According to PBEsol, Mo substituting for Ag in AgBC4N4 (P-43m) (1 in 4) has a total spin magnetic moment of the cell of 1 μB and a maximum site-projected spin moment of 0.237 μB.
At the r2SCAN level, a Pt dopant on an Ag site in orthorhombic AgTaS₃ (#63) (substitution level 1/6) shows a substitution energy E_sub of 1.13 eV.
According to MS0, the (101) surface of YNi2Zn4 (I4/mmm) (11.7 Å film) has a work function Φ of 4.63 eV.
According to r²SCAN-L, a sheet of monoclinic TiSbSe₄ (#12) (3 monolayers) has an electronic density of states near the Fermi level (within about 0.2 eV) of 0.375 states/eV per atom.
According to HSE06, HfCo3Al2 (P-3m1) has an electronic density of states near the Fermi level (within about 0.4 eV) of 0.375 states/eV per atom, a spin polarization near the Fermi level of -3.26 % and a maximum site-projected spin moment of 1.144 μB.
At the LDA level, a trigonal WTi₂O₆(101̄0) slab (#162) (film 17.2 angstroms in thickness) (remark: doubtful) shows a work function Φ of 3.10 eV.
According to HSE06, a Cd dopant on an Ir site in cubic IrO₂ (iridium oxide) (#205) (substitution level 1/16) (remark: doubtful: it includes the strain energy of another functional's geometry) has a substitution energy E_sub of 1.04 eV.
According to r2SCAN, Se substituting for Br in AcOBr (P4/nmm) (6.25% Se) has an a-axis lattice constant of 4.306 Å, a lattice constant c of 7.621 Å, a mean distance between the dopant and its 18 nearest neighbours of 3.704 Å and a change in average atomic volume of 0.215 %.
At the r²SCAN+rVV10 level, a tetragonal MgAg₂GeS₄(1 0 0) slab (#82) (film 5.6 angstroms in thickness) shows an electron affinity (EA) of 3.78 eV.
According to SevenNet-l3i5 (machine-learned potential), cubic Cs₂NaTiF₆ (#225) has an average volume per atom of 17.6 Å³ per atom. As measured, Cs2NaTiF6 (P-3m1) has a volume of 17.47 Å³/atom (diffraction).
At the HSE06 level, a monoclinic Ni₄ZnAl(1 0 0) slab (#12) (film 3.8 angstroms in thickness) (remark: doubtful: it includes the strain energy of another functional's geometry) shows a specific surface energy of 2.12 J m⁻².
At the OFR2 level, triclinic MoReSn₂S₈ (#1) shows an electronic density of states near the Fermi level (within about 0.4 eV) of 0.318 states/eV per atom.
According to r²SCAN+SOC, a Zr dopant on a Ti site in tetragonal TiTa₂Nb₅ (#139) (substitution level 1/4) (remark: doubtful: it includes the strain energy of another functional's geometry) has a substitution energy E_sub of 0.23 eV.
At the HSE06 level, the (010) surface of TiCo (Pnma) (10.2 Å film) shows a theoretical band-gap energy of 0.00 eV. Measurements on bulk TiCo (Pm-3m) find a band gap of 0 eV (a metal, no gap).
At the r2SCAN level, In2Ga4P3As3 (P1) shows an a-axis lattice constant of 4.011 Å, a lattice constant b of 6.636 Å and a lattice constant c of 10.68 Å.
According to r²SCAN+SOC, an orthorhombic Sr₃AsBi(1 0 0) slab (#59) (film 9.6 angstroms in thickness) has an electron affinity (EA) of 3.35 eV.
At the MACE-MPA-0 (machine-learned potential) level, tetragonal MgIn₂SiO₆ (#87) shows an average volume per atom of 10.5 Å³ per atom.
At the SOGGA level, tetragonal YRhP (#109) shows a theoretical band-gap energy of 0.00 eV.
According to DD-r²SCANH, Co substituting for Ag (site 1 of 2) in BeAg2SiSe4 (I-4) (1 in 10) has a theoretical largest spacing between adjacent energy levels near the Fermi level of 1.077 eV, a theoretical occupied-unoccupied gap of 0.984 eV, a total spin magnetic moment of the cell of 2 μB and a maximum site-projected spin moment of 1.943 μB.
According to r²SCAN+D3(BJ), MgIrZn (Imma) has an electronic density of states near the Fermi level (within about 0.4 eV) of 0.518 states/eV per atom.
At the r²SCAN+SOC level, a Pb dopant on an Al site (11-fold site) in tetragonal MgPtAl₅ (#123) (substitution level 1/20) shows a substitution energy E_sub of 1.48 eV.
At the rev-vdW-DF2 level, an As dopant on a S site in orthorhombic Ag₂HgSnS₂Se₂ (#42) (25% As-doped) (remark: doubtful) shows a total spin magnetic moment of the cell of 0.000 μB and a maximum site-projected spin moment of 0.000 μB.
At the HSE06 level, tetragonal ordered InP₀.₂As₀.₈ (#139) (remark: doubtful: it includes the strain energy of another functional's geometry) shows a heat of formation of -0.06 eV/atom.
At the r2SCAN level, trigonal HgMg₂Se₂Te (#156) shows a hole effective mass (harmonic mean over directions) of 0.242 m₀.
According to PBEsol, orthorhombic CoB (cobalt monoboride) (#63) has a ΘD (elastic) of 767.8 K. Experiment gives CoB (Pnma) a Debye temperature of 696 K (calorimetric, low-temperature specific heat).
According to HSE06, a rhombohedral RbEuS₂(112̄0) slab (#166) (film 8.3 angstroms in thickness) has a total magnetic moment per atom of 1.50 μ_B/atom.
At the PBEsol level, the (100) surface of MnCoGa (I4mm) (5.9 Å film) shows a work function Φ of 4.06 eV.
At the r²SCAN+rVV10 level, a sheet of Li2PdI6 shows an ionisation energy of 6.47 eV.
According to r2SCAN, a monoclinic TiVO₄(0 0 1) slab (#11) (film 17.9 angstroms in thickness) has an ionisation energy of 4.96 eV.
At the rMS-RPBEl level, hexagonal IrAl₃ (#194) shows an electronic density of states near the Fermi level (within about 0.4 eV) of 0.226 states/eV per atom.
According to HSE06, orthorhombic PbGe₂Si₅ (#42) has an average volume per atom of 22.6 Å³ per atom.
According to PBEsol, the (101̄0) facet of trigonal Cs₂PbCl₆ (cesium hexachloroplumbate(IV)) (#164) (film 18.9 angstroms in thickness) has an ionisation energy of 6.41 eV.